crystal, symmetry, expt., method, formation energy [eV/atom]
HfPbF6, #67, -, r²SCAN+rVV10, -3.58
SO2Cl4, #43, -, r²SCAN+D4, -0.52
rhombohedral potassium metaniobate, -, "KNbO3 (orthorhombic perovskite, Amm2): formation enthalpy -1336 kJ/mol (powder, 298 K, oxide melt solution calorimetry with thermochemical cycle)", r²SCANh, -2.78
lithium alanate, #14, "LiAlH4 (monoclinic, P21/c): formation enthalpy -117 kJ/mol, or -0.202 eV/atom (298.15 K)", r2SCAN, -0.23
CuEuAs, #194, -, r²SCAN+rVV10, -0.99
TiScSi, #62, -, PBE, -0.64
CsLi3F4, P-62c, -, PBE, -2.86
Nb3TaB4, #25, -, PBE, -0.81
Gd3NiRh2Sn3, P-62m, -, r2SCAN, -0.83
Fe2TlO5, #2, -, r²SCAN+U, -1.22
TiPaRa2O6, #225, -, r2SCAN, -3.40
SnNa2Te2, #164, -, HSEsol, -0.66
VBeKO4, #82, -, r2SCAN, -2.67
KVO3, Ima2, "KVO3 (orthorhombic, Pbcm): formation enthalpy -2.425 eV/atom", r²SCAN+rVV10, -2.53
AuLuSe2, #58, -, r²SCAN+rVV10, -1.24
Mg2Ru4IrSi3, R-3m, -, r2SCAN, -0.55